Calculated properties

Calculations on oxygen replacing boron (OB) in CuAl2-type diiron boride (12.5% O doping) with LDA yield an electronic density of states near the Fermi level (within about 0.4 eV) of 0.719 states/eV per atom, a spin polarization near the Fermi level of -34.61 %, a M_tot per cell of 34.79 μB and a maximum local spin moment of 2.470 μB.

Calculations on the (0001) rhombohedral Sn4AgCo2 surface (R-3m) (t_film = 9.0 Å) with PBEsol+DMFT yield a largest paramagnetic-state d-shell local moment at long times of 0.190 μB, a maximum short-time (τ = 0) d-shell moment of 1.399 μB and a quasi-particle mass in units of the bare band mass of 1.286.

With PBEsol, we obtain for Cl substituting for C (site 3 of 3) in Ta4Nb2C5 (C2/m) (20% Cl) an electronic density of states near the Fermi level (within about 0.4 eV) of 0.433 states/eV per atom.

With r2SCAN, we obtain for a neutral Pd vacancy (next to 2 Nb, 8 Pd and 2 Sn) in NbPd6Sn (P4/mmm) (32-atom cell, from the pure elements) an E_f of 1.76 eV.

Calculations on cubic AlBa3O (Pm-3m) with PBEsol+D3 yield a calculated bandgap of 0.00 eV.

Calculations on CuCNS (P63mc) with DD-PBE0 yield a calculated widest DOS gap near the Fermi level E_F of 3.480 eV and a calculated HOMO-LUMO gap of 3.480 eV. When it is measured, the band gap is 3.6 eV.

With HSE06+D3(BJ), we obtain for a two-dimensional crystal of monoclinic Ga2Se3 (digallium triselenide) (C2/m) (2 ML) a calculated bandgap of 2.07 eV. Experiment gives bulk Ga2Se3 (β, Cc) a band gap of 1.96 eV (300 K, indirect, electroabsorption).

With PBEsol, we obtain for the (010) monoclinic Pt2GeSi2 surface (P21/m) (t_film = 7.2 Å) a γ_surf of 1.51 J/m².

Calculations on a (101)-oriented slab of Ra2TeH2 (roughly 8 angstroms thick, using the ordered phase's crystallographic axes) with HSE12s yield an electron affinity of 0.81 eV.

Calculations on trigonal Sr2CN2F2 (P-3m1) with GAM yield an electron band mass of 0.61 m₀.

Calculations on C15 V2Ta (Fd-3m) with vdW-DF-cx yield an electronic density of states near the Fermi level (within about 0.4 eV) of 1.368 states/eV per atom.

With LDA, we obtain for the (10-10) 4H-silicon carbide surface (H-passivated thin film, t = 10.7 Å) an ionisation energy of 5.13 eV.

Calculations on triclinic CrInBF6 (P1) with r2SCAN+rVV10 yield a maximum local spin moment of 3.170 μB.

With HSE06, we obtain for CaSb (P63/mmc) a calculated bandgap of 0.00 eV.

With PET-OMat-S (machine-learned potential), we obtain for the (001) monoclinic FeSbTe surface (P21/c) (t_film = 11.7 Å) a γ_surf of 0.68 J/m².

With HSE06, we obtain for the (11-20) face of rhombohedral IrF3 (iridium trifluoride) (R-3c) (t_film = 9.9 Å) an average distance from each atom to its closest neighbor of 1.963 Å, a vertical distance between the film's topmost and bottommost nuclei of 9.938 Å and a minimum atomic pair distance r_min of 1.887 Å.